## tetragonal Mg2CdZnTe4 [I-4]
PBEsol results
remark: without LO-TO splitting
highest-frequency Γ mode without LO–TO splitting: 259 cm⁻¹

## cubic Sr3AsCl3 [Pm-3m]
N12 results
remark: without LO-TO splitting
highest-frequency Γ mode without LO–TO splitting: 170 cm⁻¹

## CClN [Pmmn]
PET-OMAD-S+D3(BJ) (machine-learned potential) results
remark: without LO-TO splitting
highest-frequency Γ mode without LO–TO splitting: 2219 cm⁻¹
lab value: highest zone-centre phonon 2210 cm⁻¹ (polycrystal, 78 K, Raman)

## monoclinic Cu2HgSiS4 [Pc], +1.5% shear strain between [001] and [010]
HSE06 results
remark: without LO-TO splitting
highest-frequency Γ mode without LO–TO splitting: 526 cm⁻¹